Calculated properties

tetragonal intermetallic W2RuNi (space group I4/mmm, No. 139) by MACE-MPA-0 (machine-learned potential) => G_Hill 121.9 GPa, VRH Young's modulus 324.3 GPa, elastic constant C11 428.8 GPa, elastic constant C12 288.2 GPa, elastic constant C13 236.4 GPa, elastic constant C33 474.9 GPa
hexagonal magnesium boron nitride (space group P63/m, No. 176) by PBEsol (remark: without LO-TO splitting) => highest optical phonon frequency at Γ 1010 cm⁻¹
WTi2C2Si (space group P63/mmc), Sn substituting for Si, 1 in 8 by r2SCAN => DOS within ~0.4 eV of E_F 0.451 states/eV per atom
(001)-oriented orthorhombic AlSiP3 surface (space group Pnma, No. 62), 6.1 Å thin film by HSE06 => E_surf 0.43 J m⁻²
(010)-oriented orthorhombic intermetallic ScPtGa surface (space group Pnma, No. 62), 4.3 Å thin film by r2SCAN => E_surf 1.61 J m⁻²
monoclinic ZrCs2Cl4Br2 (space group C2/m, No. 12) by PBEsol (remark: doubtful) => hole effective mass (harmonic mean over directions) 2.988 m0
NbPt12Zn3 (space group P4/mmm), Au substituting for Pt (site 1 of 5), 1 in 24 by r2SCAN => lattice parameter along the a axis 3.935 angstrom, c-axis lattice parameter 15.55 angstrom, ⟨d_NN⟩ (dopant site, 12-fold coordination) 2.782 angstrom, ΔV_atom/V_atom 0.457 %
monoclinic VHf2S4Te2 (space group C2/m, No. 12), sheet, layer number N = 1 by HISS => maximum local spin moment 1.833 μB
(010)-oriented monoclinic ordered Hf0.5Ti0.5Ni surface (space group P21/m, No. 11), 7.9 Å thin film by PBEsol => E_surf 2.28 J m⁻²
intermetallic Ti3GaAl2, (100) film, thickness ≈ 8 Å, indexed as {112} in the underlying tetragonal cell, In substituted for the outermost Al by PBEsol => DOS within ~0.2 eV of E_F 1.243 states/eV per atom
cubic La2O3 (space group Ia-3), Ta substituting for La (site 1 of 2), 1 in 16 by r2SCAN+rVV10 => ΔE_sub 3.97 eV
monoclinic intermetallic BaPt4Pd8 (space group C2/m, No. 12), neutral argon interstitial, calculated in a cell of 26 atoms by r2SCAN => DOS within ~0.4 eV of E_F 1.076 states/eV per atom
monoclinic TiZrGe4O12 (space group C2, No. 5), neutral germanium vacancy defect (site 1 of 2), 36-atom host supercell, chemical potentials taken from the elemental phases by r2SCAN => formation energy 10.17 eV
trigonal Ga4Zr8CN3 (space group P-3m1, No. 164), neutral nitrogen vacancy defect (site 2 of 2), calculated in a cell of 48 atoms by LDA => DOS within ~0.4 eV of E_F 0.432 states/eV per atom
hexagonal Ba3MnN3 (barium manganese nitride) (space group P63/m, No. 176), calcium on the barium site, site fraction 1/12 by HSE06 (remark: doubtful) => total magnetic moment per cell 5.002 μB
MgZr3N (space group Pm-3m), neutral Mg-on-Zr antisite, 35-atom cell, from the pure elements by LDA (remark: doubtful: it includes the strain energy of another functional's geometry) => formation energy 1.34 eV
trigonal MoSeTe (space group P-3m1, No. 164), neutral tellurium antisite on the selenium site (site 1 of 2), calculated in a cell of 36 atoms by M06 => calculated widest band gap in the vicinity of the Fermi level 1.611 eV, calculated E_LUMO − E_HOMO 1.611 eV
tetragonal RbSrSb (rubidium strontium antimonide) (space group P4/nmm, No. 129), (100) face, 8.4 Å thin film by HSEsol => calculated E_g (direct) 1.126 eV
orthorhombic BeCd4Te5 (beryllium cadmium telluride) (space group Imm2, No. 44), (100) face, 6.7 Å thin film by HSE06 => E_surf 0.25 J m⁻²
monoclinic intermetallic Pd3RhNi (space group Cm, No. 8) by r2SCAN => V/N 14.1 Å3/atom
triclinic Cd2Mg2AsSe2I (space group P1, No. 1) by HLE17 => CBM effective mass 0.20 m0
GaAl3N3P (space group Pm) by r2SCAN => V/N 12.7 Å3/atom
sperrylite (platinum diarsenide) by PBEsol => V/N 17.8 Å3/atom; vs observed: volume 17.71 Å³/atom (diffraction)
(101)-oriented tetragonal intermetallic V8Sn surface (space group I4/mmm, No. 139), 8.6 Å thin film by r2SCAN+SOC (remark: doubtful: it includes the strain energy of another functional's geometry) => E_surf 2.35 J m⁻²
Ga2Al5P4As3 (space group R3m), Se substituting for P (site 3 of 4), 1 in 16 by SevenNet-0 (machine-learned potential) => ΔE_sub -0.25 eV
orthorhombic MgHg2Te3 (magnesium mercury telluride) (space group Cmc21, No. 36) by PBEsol => polycrystalline shear wave velocity 1.379 km/s, elastic Debye temperature θ_D 142.4 K
La3Ga6SiGe5 (space group R3) by PET-OMat-S (machine-learned potential) => V/N 23.1 Å3/atom
rhombohedral Mg2GaAl3O8 (magnesium gallium aluminum oxide) (space group R3m, No. 160) by HSE06+BSE => reflectivity R(λ = 589 nm) 8.012 %, n(589 nm) 1.790
silicon-III, substitutional ruthenium, site fraction 1/64 by HSE06 (remark: doubtful: the k-mesh, or the interpolation on it, may be too coarse) => calculated widest band gap in the vicinity of the Fermi level 0.297 eV, calculated E_LUMO − E_HOMO 0.297 eV; vs observed: undoped Si (Ia-3): band gap 0.03 eV (far-infrared transmission)
Pd8In2Bi (space group Cmmm), Sn substituting for In, 1 in 6 by HSE06 => ΔE_sub -0.17 eV
MoPt2 (space group Cmcm), Pb substituting for Mo, 1 in 12 by r2SCAN-L => DOS within ~0.4 eV of E_F 0.620 states/eV per atom
(110)-oriented tetragonal intermetallic Ag5Cu surface (space group P4/mmm, No. 123), 6.0 Å thin film by r2SCAN => E_surf 1.09 J m⁻²